First-principles data

Calculations on hexagonal ordered Si0.5Ge0.5 (space group #187) with DFT-PBE (remark: without LO-TO splitting) yield a highest zone-center phonon of 469 cm-1. In experiments on Si0.5Ge0.5 (diamond-type random alloy, Fd-3m), the highest zone-centre phonon is 490 cm⁻¹ (film, 300 K, Raman scattering).

With DFT (LDA), we obtain for 3R graphite (carbon) (under biaxial strain of -2% in the (0001) plane) (remark: without LO-TO splitting) a highest zone-center phonon of 1725 cm-1. Experiment gives unstrained C (diamond, Fd-3m) a highest zone-centre phonon of 1332 cm⁻¹ (single crystal, T2g, Raman).

Calculations on matlockite-type PbFBr (cell parameters taken from PbFCl) with DFT-PBEsol (remark: without LO-TO splitting) yield a highest zone-center phonon of 283 cm-1.

With DFT-PBEsol, we obtain for rhombohedral AlBN2 (space group #160) (remark: without LO-TO splitting) a highest zone-center phonon of 1022 cm-1.

Calculations on rhombohedral ordered Ga0.4Al0.6As0.8P0.2 (space group #160) with SevenNet-0 (machine-learned potential) (remark: without LO-TO splitting) yield a highest zone-center phonon of 392 cm-1.

Calculations on WMoS4 (space group P-6m2) (+1% biaxial strain in the (0001) plane) with GFN1-xTB (tight binding) (remark: doubtful: it relaxed to a cell whose proportions differ from the given one's by over 8%; without LO-TO splitting) yield a highest zone-center phonon of 438 cm-1.

With GFN1-xTB (tight binding), we obtain for monoclinic ordered Ge0.25Si0.75 (space group #12) (remark: without LO-TO splitting) a highest zone-center phonon of 442 cm-1. Measurements on Ge0.25Si0.75 (diamond-type random alloy, Fd-3m) find a highest zone-centre phonon of 502 cm⁻¹ (film, 300 K, Raman scattering).

Calculations on alpha-LiAlO2 (space group R-3m) (+2.4% uniaxial strain along [1-100], other dimensions held) with vdW-DF-C09 (remark: without LO-TO splitting) yield a highest zone-center phonon of 709 cm-1.